First-principles data

ZrMn2Cu3 (P4/mmm, tetragonal) by DFT-r2SCAN => magnetic moment 0.08 μB per atom
In5GaSe6 (Cm, monoclinic), (001)-plane biaxial strain: +2% by r²SCAN+D3(BJ) => calculated band gap 0.44 eV
Cd2SeTe (P3m1, trigonal) by DFT-PBEsol => shear modulus (Hill average) 14.07 GPa, Young's modulus (Hill average) 38.30 GPa, energy relative to the Pmn21 structure 9.55 meV/atom, Poisson's ratio (Hill average) 0.361, longitudinal speed of sound in a polycrystal 3.356 km/s
In2Hf2O7 (C2/m, monoclinic) by BLYP (remark: doubtful: it includes the strain energy of another functional's geometry) => formation energy -2.65 eV per atom
BeMg3S4 (I-42m, tetragonal) by DFT (LDA) => hole mass (harmonic mean over directions) 0.615 m_e
CoPtRh3Al3 (P4mm) by DFT-HSE06 => bulk modulus 219 GPa
C7H5BrTe2 (P21, monoclinic) by HSE06+D3(BJ) (remark: doubtful: it includes the strain energy of another functional's geometry) => formation energy 0.27 eV per atom
HfSnTe4 (P-3m1, trigonal), at 2 gigapascals by rev-vdW-DF2 => density of states within about 0.4 eV of the Fermi level 0.432 states/eV per atom
LaSc3O6 (Imm2), +0.5% biaxial strain in the (010) plane by DFT-r2SCAN => calculated band gap 4.12 eV
NaVO2 (P2/c) by WC => density of states within about 0.4 eV of the Fermi level 0.566 states/eV per atom, largest spin moment on one atom 1.238 μB; vs observed: NaVO2 (C2/m): ordered moment = 0.98 μB (powder, for V)
Mo2MnS2Se4 (P3m1, trigonal) by rVV10 (remark: not the ground state) => formation energy -0.56 eV per atom
Hf2NbGeO8 (Cmmm, orthorhombic) by DFT-PBEsol => formation energy -2.89 eV per atom
NiZn3 (I4/mmm, tetragonal) by rMS-RPBEl => volume 12.7 Å³ per atom
KTlI2 (R-3m, rhombohedral) by DFT-HSE06 => bulk modulus 12 GPa
NaCd4Bi3 (P4/mmm) by MACE-MPA-0 (machine-learned potential) => formation energy -0.05 eV per atom
Zn3WN4 (I-42m, tetragonal) by DFT-PBEsol => elastic constant C33 216.5 GPa, elastic constant C44 80.37 GPa, Poisson's ratio (Hill average) 0.327, longitudinal speed of sound in a polycrystal 5.719 km/s, transverse speed of sound in a polycrystal 2.900 km/s, elastic Debye temperature 422.0 K